formula, symmetry, case, method, remark, result, expt.
BaWF6, Fm-3m, -, vdW-DF3-opt1, -, volume 23 Å³ per atom, -
In5N4P, R3m, under an applied pressure of 5 GPa, DFT-PBEsol, -, lowest ω_opt(Γ) (< 0 if imaginary) 31.20 cm-1, -
HfZr2Pd, P4/mmm, -, HISS, -, "near-Fermi-level density of states (DOS, window half-width ≈ 0.2 eV) 0.816 states/eV per atom; mean carrier speed at the Fermi energy 3.444 10⁵ m/s", -
AgGe2SiP4, Fmm2, -, DFT-PBEsol, -, K0 75 GPa, -
InScO3, R3c, -, DFT-PBEsol, -, "lowest ω_opt(Γ) (< 0 if imaginary) 139.2 cm-1; average electronic part of the relative permittivity 4.830; orientation-averaged phonon thermal conductivity at 300 K 11.54 W m⁻¹ K⁻¹; lattice thermal conductivity perpendicular to the c axis at 300 K 11.39 W m⁻¹ K⁻¹; c-axis phonon thermal conductivity κph at T = 300 K 11.83 W m⁻¹ K⁻¹; κl,avg (300 K, no isotope scattering) 11.55 W m⁻¹ K⁻¹", -
Cd4Te3S, P-43m, -, SCAN+rVV10, -, formation energy per atom -0.5 eV per atom, -
Cs2KTl3I6, Cm, -, DFT-r2SCAN, -, formation energy per atom -1.3 eV per atom, -
wulfenite (lead molybdenum oxide), I41/a, under an applied pressure of 9 GPa, DFT-r2SCAN, without LO-TO splitting, highest phonon wavenumber at q = 0 (without LO–TO splitting) 898 cm-1, "PbMoO4 (tetragonal wulfenite, I41/a) at ambient pressure: highest zone-centre phonon 876 cm⁻¹ (powder, Raman spectroscopy)"
CdHg3Te4, Pmm2, -, PBE0, -, calculated band gap Eg 0.8 eV, -
MgCr2O5, Cmcm, -, TM, -, "near-Fermi-level density of states (DOS, window half-width ≈ 0.4 eV) 0.292 states/eV per atom; spin polarisation near the Fermi level 99.27 %; maximum spin magnetic moment on a single atom 1.946 Bohr magnetons", -
Cs2HfBr5I, I4mm, -, DFT-PBEsol, -, calculated minimum vertical band gap 2.665 eV, -
Zn2Ga3InO8, R-3m, -, SevenNet-0 (machine-learned potential), -, lowest ω_opt(Γ) (< 0 if imaginary) 89.62 cm-1, -
W2V2Si3Ge, Pm, -, DFT-HSE06, doubtful: it includes the strain energy of another functional's geometry, formation energy per atom -0.1 eV per atom, -
Ba3TiSe5, I4/mcm, -, DFT-PBEsol, without LO-TO splitting, highest phonon wavenumber at q = 0 (without LO–TO splitting) 370 cm-1, -
Mg2Cd4SeTe5, P3m1, -, DFT-PBEsol, without LO-TO splitting, highest phonon wavenumber at q = 0 (without LO–TO splitting) 297 cm-1, -
Sc2Ag3, I4/mmm, under an applied pressure of 2.5 GPa, optB88-vdW, -, "near-Fermi-level density of states (DOS, window half-width ≈ 0.2 eV) 0.716 states/eV per atom", -